inverse perovskite barium lithium fluoride / LDA / electronic dielectric constant: 2.74
chalcopyrite ZnSnAs2 [I-42d], on the r2SCAN+rVV10 structure / HSE06 with spin-orbit coupling / theoretical min. direct gap: 0.64 eV [measured: band gap 0.73 eV]
α-cobaltous iodide [P3̄m1] / r2SCAN+D4 / spin moment per Co atom: 2.50 μB
cubic pyrochlore Cd₂Re₂O₇ / revTPSS / total magnetic moment per atom: 0.00 Bohr magnetons per atom
perovskite potassium trifluorocuprate(II) [I4/mcm] / GGA-PBE (remark: the highest polar mode's) / ωTO(Γ): 459 cm-1
zinc-blende copper monofluoride / GGA-PBE / V/N: 14.5 A^3/atom
KY(TeO₃)₂ [Pnma] / BLYP / V/N: 19.9 A^3/atom [measured: volume 17.39 Å³/atom (298 K, diffraction)]
palmierite-type tristrontium phosphate / RPBE / elastic constant C33: 123 GPa / elastic constant C44: 22.6 GPa / elastic constant C66: 27.0 GPa